Task: estimate the LDA result for a sheet of NbS2.
Answer: density of electronic states g(E) within roughly 0.2 eV on either side of the Fermi level 0.829 states/eV per atom

Task: estimate the PBEsol result for ordered NiGe<sub>0.25</sub>Si<sub>0.75</sub> (Pm).
Answer: Ni–neighbour distance averaged over the 10 closest atoms 2.483 Å

Q: What does r2SCAN+D3(BJ) give for an ultrathin sheet of SbScTe<sub>3</sub> (two layers, turned 180°, Te over a deeper Te) (remark: doubtful)?
A: The CBM depth below vacuum is 3.45 eV.

Task: estimate the HSE06 result for an ultrathin sheet of ordered InSe<sub>0.5</sub>S<sub>0.5</sub> (two layers, turned 180°, Se over S).
Answer: theoretical minimum vertical band gap 2.206 eV

Task: estimate the LDA result for CoCuP4 (P-1).
Answer: cell volume per atom 13.9 Å3/atom

Measurements on HfSiO4 (I41/amd) find a formation enthalpy of -2050 kJ/mol (powder, 298 K, drop solution calorimetry).
Task: estimate the SevenNet-l3i5 (machine-learned potential) result for HfSiO4 (Cmmm).
Answer: formation enthalpy -2.92 eV atom⁻¹

Q: What does PBEsol give for ordered LaBr<sub>1.5</sub>Cl<sub>1.5</sub> (P-6) (1 + 1 superlattice) (remark: doubtful)?
A: The CBM effective mass is 3.40 m_e.

Task: estimate the HSE03 result for an ultrathin sheet of AsSbSe<sub>2</sub>Te (two layers, parallel, Se over Se).
Answer: theoretical bandgap 0.81 eV

Task: estimate the rev-vdW-DF2 result for ordered SnS<sub>0.25</sub>Se<sub>0.75</sub> (Pm).
Answer: Sn–neighbour distance averaged over the 3 closest atoms 2.778 Å

Task: estimate the PBE+D3(BJ) result for a sheet of WSeTe (two layers, turned 180°, Te over Se).
Answer: unit-cell edge length a 3.392 Å, avg. NN distance r<sub>NN</sub> 2.606 Å, z<sub>max</sub> − z<sub>min</sub> of the atomic positions 10.79 Å and interlayer separation d (center to center) 7.273 Å

Task: estimate the PBE result for CaCsTe<sub>3</sub>Y (Cmcm).
Answer: CBM effective mass 0.85 m_e

Task: estimate the PBEsol result for HfO<sub>8</sub>Sn<sub>2</sub>Zr (P2<sub>1</sub>) (2 + 2 superlattice).
Answer: cell volume per atom 12.4 Å3/atom

Task: estimate the SevenNet-0 (machine-learned potential) result for Mg<sub>4</sub>S<sub>2</sub>SeTe (R3m) (1 + 1 superlattice).
Answer: elastic stiffness constant C<sub>44</sub> 14.38 GPa, VRH Poisson's ratio 0.330, aggregate compressional wave velocity V<sub>P</sub> 4.880 km/s, aggregate shear-wave velocity V<sub>S</sub> 2.458 km/s and θ<sub>D</sub> from elastic constants 274.5 K

Q: What does PBEsol give for Al2Ga2P2AsSb (C2) (1 + 1 superlattice)?
A: The cell volume per atom is 22.8 Å3/atom.

Task: estimate the PBEsol result for TiSiS4 (Cmmm).
Answer: density of electronic states g(E) within roughly 0.4 eV on either side of the Fermi level 0.176 states/eV per atom

Task: estimate the PBEsol result for AlInNSb (P3m1).
Answer: cell volume per atom 21.4 Å3/atom